Computed values

1. ruthenium nickel silicide RuNiSi$_2$ (P2$_1$, No. 4): DFT (PBEsol) lattice parameter along the a axis 4.560 angstrom, b-axis lattice constant 4.602 angstrom, cell parameter along the c axis 4.560 angstrom, calculated density 7.494 g cm⁻³, average nearest-neighbour interatomic distance 2.368 angstrom, conventional unit cell angle β 90.03 deg
2. Ti-Au-Cu compound TiAuCu$_2$ (P4/mmm, No. 123), ε$_{biax}$ = -1% in the (001) plane: DFT (PBEsol) lattice parameter along the a axis 3.113 angstrom, cell parameter along the c axis 5.760 angstrom, calculated density 11.07 g cm⁻³, average nearest-neighbour interatomic distance 2.622 angstrom, minimum first-shell coordination distance d$_{min}$ of Ti 2.614 angstrom, distance from titanium to the furthest atom in its first coordination sphere 3.113 angstrom
3. Li2FeP2S6 (P312), +1.5% biaxial strain in the (0001) plane: DFT (PBEsol) lattice parameter along the a axis 6.032 angstrom, cell parameter along the c axis 6.428 angstrom, calculated density 2.656 g cm⁻³, average nearest-neighbour interatomic distance 2.200 angstrom, minimum first-shell coordination distance d$_{min}$ of Li 2.620 angstrom, distance from lithium to the furthest atom in its first coordination sphere 2.673 angstrom
4. VB$_2$C$_2$ (Pbam, No. 55): DFT (PBE) lattice parameter along the a axis 5.211 angstrom, b-axis lattice constant 10.04 angstrom, cell parameter along the c axis 3.021 angstrom
5. Li5BiO (F-43m), at 4 GPa: DFT (PBEsol) lattice parameter along the a axis 7.481 angstrom, calculated density 4.119 g cm⁻³, average nearest-neighbour interatomic distance 2.073 angstrom, minimum first-shell coordination distance d$_{min}$ of Li 1.661 angstrom, distance from lithium to the furthest atom in its first coordination sphere 3.240 angstrom, relative change in volume ΔV/V$_0$ -12.24 %
6. Sn4S5Se2Te (Cm): DFT (PBEsol) lattice parameter along the a axis 12.90 angstrom, b-axis lattice constant 7.534 angstrom, cell parameter along the c axis 7.503 angstrom, calculated density 5.061 g cm⁻³, average nearest-neighbour interatomic distance 2.627 angstrom, conventional unit cell angle β 124.1 deg
7. Co-Ag compound Co$_3$Ag (Pmmm, No. 47), ε$_{biax}$ = -1.5% in the (001) plane: DFT (PBEsol) lattice parameter along the a axis 2.559 angstrom, b-axis lattice constant 3.410 angstrom, cell parameter along the c axis 5.480 angstrom, calculated density 9.889 g cm⁻³, average nearest-neighbour interatomic distance 2.399 angstrom, minimum first-shell coordination distance d$_{min}$ of Ag 2.559 angstrom
8. TiSi$_3$O$_8$ (P3m1, No. 156), uniaxial strain ε = +1.2% along [1$\bar{1}$00]: DFT (PBEsol) lattice parameter along the a axis 5.422 angstrom, cell parameter along the c axis 8.952 angstrom, calculated density 1.911 g cm⁻³, average nearest-neighbour interatomic distance 1.631 angstrom, minimum first-shell coordination distance d$_{min}$ of Ti 1.770 angstrom, distance from titanium to the furthest atom in its first coordination sphere 1.810 angstrom
9. ordered Sn$_{0.2}$Si$_{0.8}$C (I$\bar{4}$m2, No. 119): DFT (PBE) lattice parameter along the a axis 3.187 angstrom, cell parameter along the c axis 22.70 angstrom, calculated density 4.192 g cm⁻³, average nearest-neighbour interatomic distance 1.934 angstrom, minimum first-shell coordination distance d$_{min}$ of Sn 2.135 angstrom, distance from tin to the furthest atom in its first coordination sphere 2.135 angstrom
10. CoRuGeSi (P4mm, No. 99): DFT (PBEsol) lattice parameter along the a axis 3.119 angstrom, cell parameter along the c axis 5.234 angstrom, calculated density 8.501 g cm⁻³, average nearest-neighbour interatomic distance 2.369 angstrom, minimum first-shell coordination distance d$_{min}$ of Co 2.334 angstrom, distance from cobalt to the furthest atom in its first coordination sphere 2.349 angstrom
11. TiSi2O6 (C2), at 2.5 GPa: DFT (PBE) lattice parameter along the a axis 9.215 angstrom, b-axis lattice constant 4.857 angstrom, cell parameter along the c axis 5.585 angstrom, calculated density 2.658 g cm⁻³, average nearest-neighbour interatomic distance 1.649 angstrom, minimum first-shell coordination distance d$_{min}$ of O 1.626 angstrom
12. beta-tin Si (I4$_1$/amd, No. 141): r2SCAN meta-GGA lattice parameter along the a axis 4.815 angstrom, cell parameter along the c axis 2.624 angstrom, calculated density 3.066 g cm⁻³, average nearest-neighbour interatomic distance 2.495 angstrom [measured: Si (phase not stated): density 2.33 g/cm³ (77 K)]
13. SiO$_2$ (P6$_2$22, No. 180), ε$_{biax}$ = +1.5% in the (11$\bar{2}$0) plane: DFT (PBE) lattice parameter along the a axis 5.169 angstrom, cell parameter along the c axis 5.697 angstrom, calculated density 2.306 g cm⁻³, average nearest-neighbour interatomic distance 1.637 angstrom, minimum first-shell coordination distance d$_{min}$ of O 1.635 angstrom, distance from oxygen to the furthest atom in its first coordination sphere 1.640 angstrom [measured: unstrained SiO2 (high quartz, P6222): density 2.52 g/cm³ (theoretical density, high-temperature phase); unstrained SiO2 (β-quartz, P6222): a = 5.01, c = 5.446 Å]
14. manganese iridium germanide Mn$_4$Ir$_7$Ge$_6$ (Im$\bar{3}$m, No. 229): DFT (PBE) lattice parameter along the a axis 8.064 angstrom
15. gallium aluminum arsenide Ga$_6$AlAs$_7$ (R3m, No. 160), uniaxial strain ε = -1.5% along [1$\bar{1}$00]: DFT (PBEsol) lattice parameter along the a axis 3.966 angstrom, cell parameter along the c axis 68.80 angstrom, calculated density 5.103 g cm⁻³, average nearest-neighbour interatomic distance 2.438 angstrom, minimum first-shell coordination distance d$_{min}$ of Al 2.439 angstrom, distance from aluminum to the furthest atom in its first coordination sphere 2.460 angstrom
16. FeNiB2 (Pmn21), -0.75% uniaxial strain along [100]: DFT (PBE) lattice parameter along the a axis 3.049 angstrom, b-axis lattice constant 5.229 angstrom, cell parameter along the c axis 3.967 angstrom, calculated density 7.150 g cm⁻³, average nearest-neighbour interatomic distance 1.965 angstrom, minimum first-shell coordination distance d$_{min}$ of Ni 2.141 angstrom
17. ordered Sn$_{0.5}$Ge$_{0.5}$SSe, sheet, uniaxially strained by -1% along a shortest lattice vector: r2SCAN meta-GGA lattice parameter along the a axis 3.598 angstrom, b-axis lattice constant 6.313 angstrom, average nearest-neighbour interatomic distance 2.516 angstrom, z$_{max}$ − z$_{min}$ of the atomic positions 3.178 angstrom, minimum first-shell coordination distance d$_{min}$ of Ge 2.470 angstrom, distance from germanium to the furthest atom in its first coordination sphere 2.560 angstrom
18. rhenium molybdenum sulfide ReMoS$_6$ (P4/mmm, No. 123), at 4 GPa: DFT (PBEsol) lattice parameter along the a axis 4.558 angstrom, cell parameter along the c axis 9.114 angstrom, calculated density 4.161 g cm⁻³, average nearest-neighbour interatomic distance 2.277 angstrom, mean bond length between the Re site and its 6 nearest neighbours 2.277 angstrom
19. CrVO4-type PVO$_4$ (Cmcm, No. 63), spin-restricted: r2SCAN meta-GGA lattice parameter along the a axis 5.466 angstrom, b-axis lattice constant 7.866 angstrom, cell parameter along the c axis 5.621 angstrom, calculated density 4.010 g cm⁻³, average nearest-neighbour interatomic distance 1.597 angstrom [measured: PVO4 (Cmcm): a = 5.232, b = 7.774, c = 6.285 Å (diffraction, on the paper's own axes)]
20. tetragonal SrTiO3 (I4/mcm), -1.5% biaxial strain in the (001) plane: DFT (PBEsol) lattice parameter along the a axis 5.414 angstrom, cell parameter along the c axis 7.902 angstrom, calculated density 5.263 g cm⁻³, average nearest-neighbour interatomic distance 2.070 angstrom, minimum first-shell coordination distance d$_{min}$ of O 1.930 angstrom, distance from oxygen to the furthest atom in its first coordination sphere 1.976 angstrom [measured: unstrained SrTiO3 (I4/mcm): a = 5.511, c = 7.796 Å (diffraction); unstrained SrTiO3 (isometric, Pm-3m): density 5.13 g/cm³ (single crystal)]
21. ordered Ga$_{0.125}$Al$_{0.875}$N (Cm, No. 8): DFT (PBEsol) lattice parameter along the a axis 10.03 angstrom, b-axis lattice constant 6.242 angstrom, cell parameter along the c axis 5.406 angstrom, calculated density 3.638 g cm⁻³, average nearest-neighbour interatomic distance 1.894 angstrom, conventional unit cell angle β 90.01 deg
22. cubic VFeSb: DFT (PBE) lattice parameter along the a axis 5.795 angstrom, calculated density 7.801 g cm⁻³, average nearest-neighbour interatomic distance 2.509 angstrom [measured: a = 5.826 Å (polycrystal, 300 K, powder XRD)]
23. magnesium tin cadmium oxide MgSn$_3$Cd$_2$O$_6$ (P4mm, No. 99), at 3 GPa: PBE+D3(BJ) lattice parameter along the a axis 3.958 angstrom, cell parameter along the c axis 11.56 angstrom, calculated density 6.428 g cm⁻³, average nearest-neighbour interatomic distance 2.171 angstrom, minimum first-shell coordination distance d$_{min}$ of Sn 2.242 angstrom, distance from tin to the furthest atom in its first coordination sphere 2.279 angstrom
24. cobalt tin sulfide Co$_3$Sn$_2$S$_2$ (R$\bar{3}$m, No. 166), ferromagnetic: DFT (PBE) lattice parameter along the a axis 5.386 angstrom, cell parameter along the c axis 13.18 angstrom, calculated density 7.199 g cm⁻³, average nearest-neighbour interatomic distance 2.312 angstrom [measured: Co3Sn2S2 (rhombohedral, R-3m): a = 5.37 Å, density 7.23 g/cm³ (calculated from lattice parameters)]
25. Ta-Ru compound TaRu$_3$ (Pm$\bar{3}$m, No. 221): DFT (PBE) lattice parameter along the a axis 3.897 angstrom, calculated density 13.59 g cm⁻³, average nearest-neighbour interatomic distance 2.756 angstrom
26. LaCrGe3 (P63/mmc), -2% biaxial strain in the (0001) plane: DFT (PBEsol) lattice parameter along the a axis 6.004 angstrom, cell parameter along the c axis 5.713 angstrom, calculated density 7.613 g cm⁻³, average nearest-neighbour interatomic distance 2.562 angstrom, minimum first-shell coordination distance d$_{min}$ of Cr 2.449 angstrom, distance from chromium to the furthest atom in its first coordination sphere 2.449 angstrom [measured: unstrained LaCrGe3 (P63/mmc): a = 6.2, c = 5.766 Å (single crystal, 295 K, single-crystal X-ray diffraction)]
27. rhombohedral Sb, ε$_{biax}$ = -2% in the (0001) plane: DFT (PBEsol) lattice parameter along the a axis 4.238 angstrom, cell parameter along the c axis 11.29 angstrom, calculated density 6.907 g cm⁻³, average nearest-neighbour interatomic distance 2.916 angstrom, minimum first-shell coordination distance d$_{min}$ of Sb 2.916 angstrom, distance from antimony to the furthest atom in its first coordination sphere 3.276 angstrom [measured: unstrained Sb (A7, R-3m): density 6.62 g/cm³; unstrained Sb (R-3m): a = 4.308, c = 11.274 Å]
28. Ge$_2$SbAlTe$_5$ (P3m1, No. 156), ε$_{biax}$ = -1% in the (0001) plane: rev-vdW-DF2 lattice parameter along the a axis 4.142 angstrom, cell parameter along the c axis 17.03 angstrom, calculated density 6.117 g cm⁻³, average nearest-neighbour interatomic distance 2.900 angstrom, minimum first-shell coordination distance d$_{min}$ of Te 2.774 angstrom, distance from tellurium to the furthest atom in its first coordination sphere 3.224 angstrom
29. Zr-Mn-Ga-Sn compound ZrMn$_6$Ga$_2$Sn$_4$ (P6/mmm, No. 191): DFT (PBE) lattice parameter along the a axis 5.347 angstrom, cell parameter along the c axis 8.759 angstrom
30. niobium tungsten selenide NbWSe$_4$, sheet: DFT (PBE) lattice parameter along the a axis 3.407 angstrom, b-axis lattice constant 5.894 angstrom, average nearest-neighbour interatomic distance 2.563 angstrom, z$_{max}$ − z$_{min}$ of the atomic positions 3.414 angstrom, minimum first-shell coordination distance d$_{min}$ of W 2.547 angstrom, distance from tungsten to the furthest atom in its first coordination sphere 2.571 angstrom
31. Ta-Nb-V-Mn compound TaNbV$_3$Mn (R3m, No. 160): DFT (PBE) lattice parameter along the a axis 5.043 angstrom, cell parameter along the c axis 12.00 angstrom, calculated density 9.081 g cm⁻³, average nearest-neighbour interatomic distance 2.610 angstrom
32. iron tantalum oxide FeTaO$_4$ (F222, No. 22), uniaxial strain ε = +0.8% along [100]: DFT (PBEsol) lattice parameter along the a axis 5.453 angstrom, b-axis lattice constant 5.454 angstrom, cell parameter along the c axis 9.865 angstrom, calculated density 6.809 g cm⁻³, average nearest-neighbour interatomic distance 1.970 angstrom, minimum first-shell coordination distance d$_{min}$ of Fe 1.976 angstrom